First-principles data

## monoclinic HfNb4N5 [C2/m, #12]
PET-OMat-S (machine-learned potential) results
volume: 11.2 Å³ per atom

## orthorhombic La2AsTe [Cmme, #67]
GGA-PBEsol results
volume: 30.6 Å³ per atom

## tetragonal Y2FeO4 [I4/mmm, #139], at 6 gigapascals
r²SCAN results
volume: 11.6 Å³ per atom

## vanadium dioxide(R)
SevenNet-l3i5 (machine-learned potential) results
remark: doubtful: it relaxed to a cell whose proportions differ from the given one's by over 8%
volume: 10.3 Å³ per atom
experiment: volume = 9.77 Å³/atom (diffraction)

## rhombohedral ordered Ta0.25Nb0.75Fe2 [R3m, #160], treated as non-magnetic
r²SCAN results
volume: 12.5 Å³ per atom

## triclinic Sr2Se3 [P-1, #2]
optB88-vdW results
volume: 30.5 Å³ per atom

## rhombohedral ordered Cd0.2Hg0.4Zn0.4Se [R3m, #160], R3m chemical order, 12% hetero-pairs
PET-MAD-S 1.6+D3(BJ) (machine-learned potential) results
volume: 26.2 Å³ per atom

## hafnium indium carbide MAX phase
GGA-PBEsol results
volume: 17.3 Å³ per atom

## CaH2 [Fm-3m]
GGA-PBEsol results
volume: 12.9 Å³ per atom
experiment: CaH2 (Pnma): volume = 12.23 Å³/atom (293 K, diffraction)

## monoclinic TaSi6CGe6 [Cm, #8]
r²SCAN results
volume: 19.8 Å³ per atom

## monoclinic CoPtTi2Si4 [Pm, #6]
vdW-DF-cx results
volume: 14.2 Å³ per atom

## cubic IrMn7 [Fm-3m, #225], under uniaxial strain of -1% in the [001] direction
r²SCAN results
remark: doubtful
volume: 15.1 Å³ per atom